First-principles data

* orthorhombic InSbPAs (Pmm2, No. 25): PET-MAD-S 1.6 (machine-learned potential) K0 35 GPa
* C15 ScAl2 (Fd-3m, No. 227): DFT-PBEsol K0 93 GPa
* tetragonal BaCaW2O8 (I-4, No. 82): PET-MAD-S 1.6 (machine-learned potential) K0 74 GPa
* tetragonal RuNiCuAl (P4mm, No. 99): MACE-MPA-0 (machine-learned potential) K0 180 GPa
* orthorhombic Al3PAs2 (C222, No. 21): GFN1-xTB (tight binding) K0 69 GPa
* rhombohedral In2Ga3N5 (R3m, No. 160): GFN1-xTB (tight binding) K0 90 GPa
* tetragonal Ca3F2Br4 (I4/mmm, No. 139): PET-MAD-S 1.6 (machine-learned potential) K0 22 GPa
* cubic CaTaO3 (Pm-3m, No. 221): SevenNet-l3i5 (machine-learned potential) K0 197 GPa
* tetragonal InGaAl2Sb4 (P-4m2, No. 115): DFT-PBE K0 45 GPa
* cubic perovskite MgTiO3: SevenNet-l3i5 (machine-learned potential) K0 185 GPa [experimental value: MgTiO3 (R-3): bulk modulus 161 GPa (single crystal, high-pressure single-crystal X-ray diffraction)]
* tetragonal YInN2 (I41/amd, No. 141): DFT-PBE K0 154 GPa
* monoclinic AgFeGa4Se8 (C2, No. 5): PET-OMat-S (machine-learned potential) K0 34 GPa
* Al3Ga3WO12 (R3): PET-MAD-S 1.6+D3(BJ) (machine-learned potential) K0 228 GPa
* orthorhombic CrMoN2 (Pmm2, No. 25): MACE-MPA-0 (machine-learned potential) K0 346 GPa
* rhombohedral Sc2InAlO6 (R3, No. 146): MACE-MPA-0 (machine-learned potential) K0 174 GPa
* AlScSi2O7 (C2): SevenNet-0 (machine-learned potential) K0 163 GPa